Calculated properties

Formula	Symmetry	System	lab value	Theory	Remark	Result
LaTiAl2O6	R32, #155	in the LaYAl2O6 lattice	-	PBE	-	mean nearest-neighbour distance 1.993 Å; average distance from the Ti site to its 3 nearest neighbors 2.068 Å
LaPb2TaO6	Amm2, #38	-	-	HSE06	-	theoretical Eg^dir 4.169 eV
ScGaAlInO6	R3, #146	+0.75% uniaxial strain parallel to [0001]	-	SevenNet-0+D3(BJ) (machine-learned potential)	without LO-TO splitting	highest Γ-point phonon frequency 655 cm⁻¹
Fe3Co2O5	R-3m	-1% uniaxial strain along [0001]	-	PBEsol	-	theoretical energy band gap 0.00 eV
TaMoSe4	-	sheet, uniaxial ΔL/L0 = -2% along the in-plane direction orthogonal to a shortest lattice vector	-	r2SCAN	-	cell parameter a 3.425 Å; b-axis length 5.792 Å; mean nearest-neighbour distance 2.549 Å; height difference Δz between the highest and lowest atoms 3.352 Å; minimum first-shell coordination distance d_min of Se 2.536 Å; maximum first-shell bond length around selenium 2.580 Å
Ni6InAs	P4/mmm, #123	-	-	MACE-MPA-0 (machine-learned potential)	-	ΔEf -0.13 eV/atom
SnSi4C2Ge3	Cm, #8	(001)-plane biaxial strain: +1%	-	MACE-MPA-0 (machine-learned potential)	-	strain energy 1.345 meV per atom; ⟨σ∥⟩ (tension positive) 1.193 GPa
CsYCr2O6	P4/mmm, #123	-	-	PET-OMat-S (machine-learned potential)	-	G_Hill 56.53 GPa; E_VRH 149.0 GPa; elastic tensor component C11 171.2 GPa; elastic tensor component C12 142.9 GPa; elastic tensor component C13 81.12 GPa; elastic tensor component C33 280.1 GPa
ScLiH2F2	R3m, #160	-	-	SevenNet-l3i5+D3(BJ) (machine-learned potential)	-	ΔEf -1.85 eV/atom
B3NPAs	P3m1, #156	-	-	PBE	-	calculated density 3.972 g/cm^3; mean nearest-neighbour distance 1.801 Å; cell parameter a 3.114 Å; unit-cell edge length c 7.584 Å; average first-shell bond length around the B site 1.882 Å
Hf5Al2C3	R-3m, #166	-	-	SCAN	doubtful	D(E) averaged from about 0.2 eV below to about 0.2 eV above EF 0.233 states/eV per atom
B2 NiAl	Pm-3m	-1% uniaxial strain along [110]	unstrained NiAl (Pm-3m): volume 11.96 Å³/atom (diffraction)	PET-OMat-S (machine-learned potential)	-	atomic volume 12.0 Å³ per atom
HgZn3S2Te2	P3m1, #156	(0001)-plane biaxial strain: -2%	-	Stillinger-Weber (force field)	-	strain energy 11.21 meV per atom; ⟨σ∥⟩ (tension positive) -3.754 GPa
antimony (Sb)	Fm-3m, #225	-	-	PBEsol	-	D(E) averaged from about 0.2 eV below to about 0.2 eV above EF 0.689 states/eV per atom; average vF 14.00 10⁵ m/s
pyrite-type PtBi2	Pa-3	-	-	LDA	-	ΔEf -0.26 eV/atom
WMoSe3S	P3m1	-	-	PBE+D3(BJ)	-	cell parameter a 3.246 Å; unit-cell edge length c 12.58 Å; calculated density 7.936 g/cm^3; mean nearest-neighbour distance 2.490 Å
TiW2N3	I4/mmm, #139	in the ZrW2N3 lattice	-	r2SCAN	-	mean nearest-neighbour distance 2.127 Å; average distance from the Ti site to its 6 nearest neighbors 2.243 Å
Ag3Ni3Sn2	R3m, #160	-	-	PET-OMat-S (machine-learned potential)	without LO-TO splitting	highest Γ-point phonon frequency 191 cm⁻¹
InS	P63/mmc	-	InS (Pnnm): density 5.18 g/cm³	PBE+D3(BJ)	-	calculated density 4.621 g/cm^3; mean nearest-neighbour distance 2.533 Å; cell parameter a 3.881 Å; unit-cell edge length c 16.18 Å; average distance from the S site to its 3 nearest neighbors 2.533 Å
Fe2Co2Au3	I4mm, #107	in the Fe2Co2Ni3 lattice	-	PBE	-	magnetic moment per atom 1.07 μ_B/atom
tungsten diselenide (WSe2)	-	sheet, biaxial in-plane strain ε = +3%	-	PBE	-	strain energy 23.56 meV per atom; average in-plane stress (tensile positive) 3.779 N/m
Ti4Si3Ge	P2/m, #10	-	-	PBEsol+SOC	-	D(E) averaged from about 0.2 eV below to about 0.2 eV above EF 0.537 states/eV per atom
cubic potassium hexabromorhenate	-	-	-	HSE06@PBE	not the ground state	largest atomic spin magnetic moment 2.195 μB
Ba2HfTe4	I4/mmm, #139	(001)-plane biaxial strain: +1.6%	-	PBEsol	-	theoretical energy band gap 0.00 eV
Sr2HfTiO6	Pmm2, #25	(010)-plane biaxial strain: +1.5%	-	PET-OMat-S (machine-learned potential)	-	strain energy 4.749 meV per atom; ⟨σ∥⟩ (tension positive) 3.589 GPa
SbNbTe4	P-6m2, #187	-	-	rVV10	-	atomic volume 31.0 Å³ per atom
SrMgS2	R-3m, #166	-	-	GW (G0W0 from PBE)	-	theoretical Eg^dir 4.327 eV
Sc2InAl2N5	C2/m, #12	(010)-plane biaxial strain: -1%	-	PBEsol	-	theoretical Eg^dir 1.951 eV
L12 Pt3Ag	-	-	volume 14.83 Å³/atom (diffraction)	PBE	-	atomic volume 16.0 Å³ per atom
In3GaO6	R32, #155	(10-10)-plane biaxial strain: +1.5%	-	PET-OMat-S (machine-learned potential)	-	atomic volume 12.7 Å³ per atom
Ga2AsBi	P-4m2, #115	P = 1.5 GPa	-	LDA	-	atomic volume 21.4 Å³ per atom
sellaite (magnesium fluoride)	-	-	static permittivity 5.29 (at 300 K, by the two-fluid substitution method, on a polycrystal)	r2SCAN	-	static relative permittivity 5.1